[r2SCAN meta-GGA] LaBr2, Se substituting for Br in a sheet, 1 in 24 (remark: doubtful: the cells may differ in a second way, such as a distortion that only some of them made, so their differences needn't come from the stated change): substitution energy = -0.09 eV
[SCAN+rVV10] Li2IrBr6 (P-31m): volume = 24.5 Å³/atom
[DFT (PBEsol)] HgC4N2H4Br2(100) surface (C2/m, No. 12), film thickness 11.9 Å: electron affinity = 3.95 eV
[r2SCAN meta-GGA] Nb6VPt (I4/mmm), (100) surface, 6.8 Å film: surface energy = 2.34 J/m2
[PET-MAD-S 1.6 (machine-learned potential)] In4Ga4PSb7 (Pm, No. 6), neutral phosphorus on the antimony site (site 4 of 7), 32-atom supercell, referenced to the pure elements: formation energy = -0.12 eV
[rev-vdW-DF2] ZrWO4 (I41/amd, No. 141): density of states within about 0.4 eV of the Fermi level = 0.682 states/eV per atom
[PBEsol+SOC] BaNd2CoO5 (Immm, No. 71): density of states within about 0.2 eV of the Fermi level = 1.115 states/eV per atom, largest spin moment on one atom = 2.753 μB, largest orbital moment on one atom, in size = 1.848 μB [lab value: ordered moment 3.08 μB (for Co, 1.5 K, neutron powder diffraction)]
[DFT (PBEsol)] Pt2In3 (P-3m1, No. 164), substitutional gold on the indium site (11-fold site), substituted fraction x = 1/18: density of states within about 0.4 eV of the Fermi level = 0.257 states/eV per atom